DFT results

| compound | symmetry | system | theory | calculated VBM–CBM gap [eV] | lab value |
|---|---|---|---|---|---|
| C4H12Ge | Pnma | on the lattice of C4H12Si | HSE06+D3(BJ) | 6.92 | - |
| La₂Ni₄ZnGa₃ | #115 | +2.4% uniaxial deformation along [110] | TPSS | 0.00 | - |
| AgSbTe2 | Cmmm | - | sX-LDA | 0.00 | AgSbTe2 (rocksalt, Fm-3m): band gap = 0.01 eV |
| In₃NP₂ | #156 | ε_biax = -0.8% in the (0001) plane | optB88-vdW | 0.00 | - |
| V5MoC4 | P4/m | - | HSE06 | 0.00 | - |
| post-perovskite MgGeO₃ | - | ε_biax = +1% in the (001) plane | r2SCAN | 3.42 | unstrained MgGeO3 (Pbca): optical gap = 5.68 eV (polycrystal, 295 K, diffuse reflectance) |
| Ba₃Ag₃Cd₂InGe₆ | #22 | - | PBEsol | 0.00 | - |
| Ti₄PtGa | #97 | ε_biax = +1.6% in the (110) plane | PBEsol | 0.00 | - |
| ScPd₂Ga₄ | #166 | +2% uniaxial deformation along [112̄0] | HSE06 | 0.00 | - |
| YPd₂Zn₃ | #191 | - | r2SCAN+rVV10 | 0.00 | - |
| Al₄Si₂SeS | #5 | - | PBEsol | 0.95 | - |
| MnV2O2F8 | C2/m | at 1 GPa | r2SCANh | 1.60 | - |